layered hexagonal GaN doped with 16.7 cat% Sc, held flat, film constrained in plane to the (0001) net of the wurtzite phase, equibiaxial strain -3%, alloy modeled by one Ga40Sc8N48 SQS by PBEsol (remark: not checked against measurements) → cell length a 3.141 Å, cell parameter c 5.788 Å
Heusler ScNi2Ga by RPBE → cell length a 6.1123 Å [measured: a = 6.025 Å (diffraction)]
rutile-type TiO2 with 4 substitutional Ta and 1 vacancy, both on the Ti sublattice, per 12 formula units, space group P1, lowest-energy configuration sampled, fully relaxed at zero pressure, a ≤ b in the parent rutile frame by PBEsol (remark: not checked against measurements; the rutile cell can't hold a distortion that may lower it) → a-axis length 4.662 Å, b 4.662 Å, unit-cell edge length c 2.994 Å, cell volume divided by the number of formula units 32.54 Å³, maximum angular distortion of the unit cell from 90° 0.1 deg
gamma titanium aluminide by r2SCAN → cell length a 2.8119 Å, cell parameter along the c axis 4.0631 Å [measured: TiAl (tetragonal P4/mmm): a = 2.826, c = 4.074 Å (phase in multiphase Dy-doped Ti-Al alloy, XRD Rietveld refinement)]
zinc blende AlN with Ca on 16.7% of the cation sites and Hf on 16.7% of the cation sites, stress-free, one quasi-random Al32Ca8Hf8N48 cell by r2SCAN (remark: not checked against measurements) → cell length a 4.604 Å
polar Pca2₁ phase of HfO2 with 3.12 cat.% Si and 3.12 cat.% Ti, zero external stress, random alloy modelled by one Hf30SiTiO64 SQS by r²SCAN+rVV10 (remark: not checked against measurements) → cell length a 5.248 Å, lattice parameter b 4.996 Å, cell parameter c 5.024 Å
layered hexagonal AlN doped with 50 cat% Sc, held flat, film constrained in plane to the (0001) net of the wurtzite phase, equibiaxial strain -3%, alloy modeled by one Al24Sc24N48 SQS by r2SCAN (remark: not checked against measurements) → cell length a 3.275 Å, cell parameter c 4.608 Å
Ce-doped polar orthorhombic Hf0.5Zr0.5O2 (Pca2₁) with Ce on 6.25% of cation sites, (001) layer biaxially strained by -2%, one Hf15Zr15Ce2O64 quasirandom cell, no configurational averaging by PBEsol (remark: not checked against measurements) → cell length a 5.155 Å, lattice parameter b 4.960 Å, cell parameter c 5.157 Å
wz-Al0.67Sc0.33N:Ca,Si with 4.17% Ca and 4.17% Si as percentages of all cation sites, zero external stress, random alloy modelled by one Al28Sc16Si2Ca2N48 SQS by HSE06 (remark: not checked against measurements) → cell length a 3.279 Å, cell parameter c 5.035 Å
wurtzite ZnO alloyed with Mg at 16.7% of the cation sites, (0001) layer biaxially strained by -2%, one Zn40Mg8O48 quasirandom cell, no configurational averaging by LDA (remark: not checked against measurements) → cell length a 3.131 Å, cell parameter c 5.243 Å
Ti-doped polar orthorhombic HfO2 (Pca2₁) with Ti on 12.5% of cation sites, (001) layer biaxially strained by -2%, one Hf28Ti4O64 quasirandom cell, no configurational averaging by r²SCAN+rVV10 (remark: not checked against measurements) → cell length a 5.108 Å, lattice parameter b 4.878 Å, cell parameter c 5.079 Å
Pca2₁ ZrO2 with 12.5% Er on cation sites, compensated by vacancies on 3.12% of O sites, zero external stress, random alloy modelled by one Zr28Er4O62 SQS by PBEsol (remark: not checked against measurements; a more distorted form of the stress-free polar phase is lower) → cell length a 5.267 Å, lattice parameter b 5.086 Å, cell parameter c 5.135 Å
layered hexagonal GaN doped with 8.33 cat% B, held flat, film constrained in plane to the (0001) net of the wurtzite phase, equibiaxial strain +2%, alloy modeled by one Ga44B4N48 SQS by PBEsol (remark: not checked against measurements) → cell length a 3.192 Å, cell parameter c 5.008 Å
zinc-blende Al0.67Sc0.33N doped with 12.5% Zn on the cation sublattice and compensated by 4.17% vacancies on the N sublattice, zero external stress, random alloy modelled by one Al26Sc16Zn6N46 SQS by LDA (remark: not checked against measurements) → cell length a 4.521 Å
rock-salt MgO with 2 Be for Mg in 16 formula units, one quasi-random cell, (111) film at -1% biaxial strain, space group P1, pseudocubic axes a ≤ b ≤ c by LDA (remark: not checked against measurements) → a-axis length 4.113 Å, b 4.113 Å, unit-cell edge length c 4.116 Å, cell volume divided by the number of formula units 17.41 Å³, maximum angular distortion of the unit cell from 90° 0.5 deg
Hf3Te2 in I4/mmm, #139 by r2SCAN (remark: without dispersion, so weakly bound layers or chains may lie too far apart) → cell length a 3.697 Å, cell parameter along the c axis 18.788 Å [measured: a = 3.684, c = 17.901 Å (cell quoted from ICSD entry 75936)]
Pca2₁ Hf0.75Zr0.25O2 with 6.25% Sr on cation sites, compensated by vacancies on 3.12% of O sites, zero external stress, random alloy modelled by one Hf23Zr7Sr2O62 SQS by r²SCAN+rVV10 (remark: not checked against measurements) → cell length a 5.266 Å, lattice parameter b 5.031 Å, cell parameter c 5.102 Å
Pca2₁ ZrO2 with 3.12% Mg on cation sites, compensated by vacancies on 1.56% of O sites, (001) layer biaxially strained by +1%, one Zr31MgO63 quasirandom cell, no configurational averaging by r²SCAN+rVV10 (remark: not checked against measurements) → cell length a 5.314 Å, lattice parameter b 5.109 Å, cell parameter c 5.064 Å
zinc-blende-type ZnO alloyed with Be at a cation fraction of 33.3%, zero external stress, random alloy modelled by one Zn32Be16O48 SQS by r2SCAN (remark: not checked against measurements) → cell length a 4.294 Å
LaLuO3 with the perovskite structure, epitaxial (001) film, in-plane biaxial strain of 0%, orthorhombic Pnma, pseudocubic cell with a ≤ b by r²SCAN+rVV10 (remark: not checked against measurements) → a-axis length 4.150 Å, b 4.150 Å, unit-cell edge length c 4.151 Å, cell volume divided by the number of formula units 71.47 Å³, average cation–anion–cation bond angle between linked octahedra 143.0 deg, maximum angular distortion of the unit cell from 90° 1.7 deg
TiO2 anatase, (001) film strained 50% of the way to the lattice of LaNiO3, space group I41/amd, the ideal anatase cell's axes a ≤ b by PBEsol (remark: not checked against measurements) → a-axis length 3.783 Å, b 3.783 Å, unit-cell edge length c 9.503 Å, cell volume divided by the number of formula units 33.99 Å³
polar orthorhombic (Pca21) ZrO2 with B on 6.25% of the cation sites and compensating vacancies on 1.56% of the O sites, stress-free, one quasi-random Zr30B2O63 cell by PBEsol (remark: not checked against measurements) → cell length a 5.252 Å, lattice parameter b 5.037 Å, cell parameter c 5.078 Å
LiB in P63/mmc by PBEsol (remark: the lattice has imaginary phonons at 295 K in one or more functionals) → cell length a 3.9874 Å, cell parameter along the c axis 3.1062 Å
polar orthorhombic (Pca21) Hf0.5Zr0.5O2 with Y on 6.25% of the cation sites, Gd on 6.25% of the cation sites and compensating vacancies on 3.12% of the O sites, stress-free, one quasi-random Hf14Zr14Y2Gd2O62 cell by HSE06 (remark: not checked against measurements) → cell length a 5.272 Å, lattice parameter b 5.088 Å, cell parameter c 5.138 Å